* monoclinic W3MoS4Te4 (Pm, monoclinic), +2% uniaxial strain along [010]: r2SCAN+D3(BJ) volume 22 Å³ per atom
* antipolar orthorhombic zirconia: DFT (LDA) computed smallest direct gap 3.542 eV [measured: ZrO2 (monoclinic, P21/c): smallest direct gap = 5.3 eV (electron energy loss spectroscopy)]
* trigonal Al2Ge2O5 (P-3m1, trigonal): DFT (LDA) volume 11 Å³ per atom
* orthorhombic B8N6PAs (Pmm2, orthorhombic): PBE+D3(BJ) volume 11 Å³ per atom
* FePC (R-3m): rev-vdW-DF2 net magnetic moment 0.4 μB per atom
* tetragonal Sc2GaN3 (I4/mmm, tetragonal): DFT (LDA) computed band gap 0.3 eV
* PtSe2, sheet, +4.8% biaxial strain in its plane: DFT-HSE06 computed smallest direct gap 1.553 eV
* hexagonal boron nitride (BN) (P-6m2, hexagonal), -1.5% biaxial strain in the (0001) plane: GFN1-xTB (tight binding) volume 9 Å³ per atom [measured: unstrained BN (F-43m): volume = 5.91 Å³/atom (diffraction)]
* 2H-silicon carbide, -1% uniaxial strain along [0001]: HSE06@PBE computed smallest direct gap 5.008 eV [measured: unstrained SiC (cubic, F-43m): smallest direct gap = 6.0 eV (300 K)]
* BiSbSe2Te (R3m): HSE03 computed band gap 0.6 eV [measured: BiSbSe2Te (phase not stated): band gap = 0.3 eV (single crystal, approximate, bulk gap of topological insulator)]
* delta-tungsten mononitride: SCAN volume 10 Å³ per atom [measured: volume = 10.23 Å³/atom (diffraction)]
* trigonal Zr2VN3 (P-3m1, trigonal): PET-OMat-S (machine-learned potential) formation energy -1.5 eV per atom